Calculated properties

Calculations on KFeO₂ (C222, No. 21) with r2SCAN+U yield a largest atom-resolved magnetic moment of 3.70 μB, a saturation magnetic polarisation J_s of 0.00 T and an energy of the lowest non-ferromagnetic order relative to the ferromagnetic state of -306 meV per magnetic atom. Measurements on KFeO2 (Pbca) find an ordered moment of 3.91 μB (for Fe).

With r2SCAN+U, we obtain for Tl₂CrCl₄ (Cmce, No. 64) (remark: the magnetic order is undecided) a net magnetization of 0.57 μ_B/atom.

Calculations on ZrNbN₂ (P6₃/mmc, No. 194) with DFT (r2SCAN) yield a density ρ of 7.78 g/cm3, a cohesive energy of 6.95 eV per atom and a total density of states (TDOS) at E_F of 0.52 per eV per atom.

Calculations on BaGe₂S₄ (C2, No. 5) with hybrid DFT (HSE06) yield a theoretical direct band gap of 2.63 eV.